DFT results

DFT (LDA) run on FeCo₂Pt in P4/mmm finished: net magnetic moment = 1.56 μB per atom
r2SCAN+rVV10 run on Cr₂Se₃ in R3̄c finished: net magnetic moment = 1.20 μB per atom
DFT (LDA) run on WVS3Se in P3m1, +1% biaxial strain in the (0001) plane finished: net magnetic moment = 0.10 μB per atom
DFT (PBEsol) run on CrPt₂Ni in P4/mmm finished: net magnetic moment = 0.57 μB per atom
WC run on Mn₃Pb in P6₃/mmc finished: net magnetic moment = 2.71 μB per atom
HISS run on FePd₃ in I4/mmm finished: net magnetic moment = 1.05 μB per atom [lab value: FePd3 (phase not stated): saturation moment per atom = 1.09 μB (atomically ordered, extrapolated to 0 K and infinite field, magnetic induction)]
HSE03 run on RbMoF₆ in R3̄ finished: net magnetic moment = 0.12 μB per atom
DFT (r2SCAN) run on VFeF6 in R-3, +2% biaxial strain in the (0001) plane finished: net magnetic moment = 0.38 μB per atom
HSEsol run on HgMn₃STe₃ in Amm2 (remark: not the ground state) finished: net magnetic moment = 1.87 μB per atom
r2SCAN+SOC run on PtFe₂Pd in P4/mmm finished: net magnetic moment = 1.76 μB per atom
r2SCAN+rVV10 run on L12 CrPd3 in Pm-3m, -1.5% uniaxial strain along [001] finished: net magnetic moment = 0.00 μB per atom
BEEF-vdW run on VPSe in Immm finished: net magnetic moment = 0.12 μB per atom
MVS run on NiNb₂O₆ in C2/m finished: net magnetic moment = 0.22 μB per atom
r2SCAN+D3(BJ) run on SnVS₃Se in P3m1 finished: net magnetic moment = 0.19 μB per atom
DFT (r2SCAN) run on GdScO₂ in R3̄m, at 8 GPa finished: net magnetic moment = 1.75 μB per atom
r2SCAN+rVV10 run on ScPtCo₄ in F4̄3m finished: net magnetic moment = 1.15 μB per atom
DFT (r2SCAN) run on Sc2CoAg in P4/mmm (remark: doubtful) finished: net magnetic moment = 0.17 μB per atom
DFT (r2SCAN) run on AgCr₄NiSe₈ in F4̄3m (remark: doubtful: the run may have ended in a false, metastable or unconverged electronic or spin state) finished: net magnetic moment = 0.91 μB per atom
GAM run on CeLiGe in P6₃/mmc finished: net magnetic moment = 0.36 μB per atom
WC run on Na₂AuCoO₄ in Cm, +1.5% biaxial strain in the (100) plane, other dimensions held finished: net magnetic moment = 0.00 μB per atom
DFT (PBEsol) run on TiV₂MoO₆ in R3, -1.2% biaxial strain in the (11-20) plane finished: net magnetic moment = 0.20 μB per atom
PBEsol+SOC run on GdOBr in P4/nmm finished: net magnetic moment = 2.32 μB per atom
MGGAC run on Mn₂NiPt₉ in P3̄m1 finished: net magnetic moment = 0.93 μB per atom
DFT (PBEsol) run on CaIr₂O₆ in P3̄1m, on the lattice of BaIr2O6 finished: net magnetic moment = 0.22 μB per atom
DFT (PBEsol) run on Y6Co4NiPd in I4/mmm, +2.4% uniaxial strain along [100], other dimensions held finished: net magnetic moment = 0.18 μB per atom
DFT (PBEsol) run on ErAuCu4 in F-43m, +1.2% biaxial strain in the (001) plane finished: net magnetic moment = 0.42 μB per atom
r2SCAN+rVV10 run on Co₄Ti₃Ni in Im3̄m finished: net magnetic moment = 0.35 μB per atom
optB86b-vdW run on CrNi₅ in Cmmm, on the lattice of WNi5 finished: net magnetic moment = 0.28 μB per atom
hybrid DFT (HSE06) run on inverse Heusler Fe₂CoGe finished: net magnetic moment = 1.79 μB per atom [lab value: saturation moment per atom = 1.35 μB (polycrystal, 5 K, SQUID magnetometry at 5 T)]
optB88-vdW run on TiWS₂Te₂ in P6̄m2, +2% uniaxial strain along [11-20] (remark: doubtful: the cells may be in different spin or electronic states, so their differences needn't come from the stated change) finished: net magnetic moment = 0.03 μB per atom
DFT (r2SCAN) run on Sc₃RuLi₂ in P4/mmm (remark: doubtful) finished: net magnetic moment = 0.18 μB per atom
LDA+U run on Er₂SbO₂ in I4/mmm, on the lattice of La2SbO2 finished: net magnetic moment = 1.10 μB per atom